First-principles data

## cubic InOsBa2O6 (space group Fm-3m, #225)
PBEsol+U results
remark: not the ground state
largest atomic spin magnetic moment: 1.962 μ_B

## tetragonal ScGeSb (space group P4/nmm, #129)
PET-OMat-S (machine-learned potential) results
frequency of the lowest Γ-point optical mode (negative values denote imaginary frequencies): 67.27 cm^-1

## monoclinic InCd2NaSe3S (space group Cm, #8)
r2SCAN+rVV10 results
effective mass of electrons: 0.16 m0

## tetragonal ordered PbS0.75Se0.25 (space group I4/mmm, #139)
HSE06 results
calculated band gap: 0.77 eV

## tetragonal SnGaCa2 (space group P4/mmm, #123)
PET-OMat-S (machine-learned potential) results
elastic stiffness constant C44: 31.22 GPa
ν (Hill average): 0.272
v_L (polycrystal): 3.860 km s⁻¹
isotropic aggregate V_S: 2.161 km s⁻¹
Debye temperature from elastic wave velocities: 238.9 K

## PbHgSeTe (space group Cm)
r2SCAN results
bulk modulus: 33 GPa

## rutile SnO2, (110)-plane biaxial strain: +1.2%
PBEsol results
remark: without LO-TO splitting
maximum zone-center phonon frequency (no LO-TO splitting): 714 cm^-1
experiment: unstrained SnO2 (rutile, P42/mnm): highest zone-centre phonon = 782 cm⁻¹ (single crystal, B2g)

## cubic Tl2PdBr6 (space group Fm-3m, #225)
r2SCAN results
remark: doubtful
hole effective mass m_h* harmonically averaged over directions: 1.173 m0

## AgTeO (space group P1)
PBEsol results
remark: doubtful
low-frequency dielectric constant: 18.3

## trigonal Se (space group P3121, #152)
PBEsol on HSE06 bands + spin-orbit coupling results
direction-averaged μ_e at 300 K: 534.0 cm²/(V s)
basal-plane electron mobility at 300 K: 385.9 cm²/(V s)
c-axis electron mobility μ_n (300 K): 830.1 cm²/(V s)
isotropically averaged hole mobility (T = 300 K): 73.27 cm²/(V s)
μ_h in the basal plane at 300 K: 48.55 cm²/(V s)
c-axis μ_p at 300 K: 122.7 cm²/(V s)
experiment: electron mobility = 2 cm²/(V s) (293 K), hole mobility = 5 cm²/(V s) (metallic), hole mobility = 0.15 cm²/(V s) (trigonal, single crystal, 1e+14 carriers per cm³, 298 K, Hall mobility, approximate, thermally activated mobility, not lattice-limited, Hall effect and conductivity), hole mobility = 28 cm²/(V s) (single crystal, along c, 300 K, magnetoconductivity up to 30 kG)

## monoclinic PbBa2GeO6 (space group P21, #4)
MACE-MPA-0 (machine-learned potential) results
atomic volume: 19.4 A^3/atom

## triclinic Ta2BiInO8 (space group P-1, #2), (001)-plane biaxial strain: +0.8%
HSE06 results
atomic volume: 12.9 A^3/atom

## orthorhombic Cd2ZnMg2O5 (space group Imm2, #44)
PBEsol results
formation energy per atom: -1.74 eV/atom

## monoclinic GaAlSeS (space group Pm, #6)
rVV10 results
bulk modulus: 33 GPa

## cubic PdTa3 (space group Pm-3n, #223)
r2SCAN results
remark: without LO-TO splitting
maximum zone-center phonon frequency (no LO-TO splitting): 255 cm^-1

## Hf3SSe2Te3 (space group P3m1), -4.5% biaxial strain in the (0001) plane
MN12-SX results
density of states N(E) averaged over approximately E_F ± 0.2 eV: 0.179 states/eV per atom

## rhombohedral YLaSiSe (space group R3m, #160)
PBEsol results
elastic stiffness constant C13: 51.92 GPa
elastic stiffness constant C33: 107.1 GPa
elastic stiffness constant C44: 58.32 GPa
ħω_p (directional average): 1.988 eV
Drude ħω_p (ab-plane component): 2.158 eV
intraband plasma energy for polarisation parallel to the c axis: 1.594 eV

## monoclinic AlB5P5As (space group Pm, #6)
PBEsol results
isotropic aggregate V_S: 5.435 km s⁻¹
Debye temperature from elastic wave velocities: 757.9 K

## NbSbS (space group Immm)
r2SCAN results
density of states N(E) averaged over approximately E_F ± 0.2 eV: 0.746 states/eV per atom

## tetragonal Ag2RhTi (space group I4/mmm, #139)
LDA results
frequency of the lowest Γ-point optical mode (negative values denote imaginary frequencies): 95.49 cm^-1

## rhombohedral Zn2HgS3 (space group R3m, #160)
PBEsol results
remark: without LO-TO splitting
maximum zone-center phonon frequency (no LO-TO splitting): 336 cm^-1

## orthorhombic PdNi3O4 (space group Fmmm, #69)
SCAN+rVV10 results
remark: doubtful: it includes the strain energy of another functional's geometry
mixing enthalpy with respect to P42/mmc PdO and P42/mmc NiO: 11.77 meV/atom

## tetragonal InZnTiHf (space group P4mm, #99)
PET-OMAD-S (machine-learned potential) results
atomic volume: 17.9 A^3/atom

## CsNbOBrCl3 (space group P1)
PBEsol results
frequency of the lowest Γ-point optical mode (negative values denote imaginary frequencies): 39.34 cm^-1
average ε_∞: 3.502
n_avg (long-wavelength limit, mean over directions): 1.871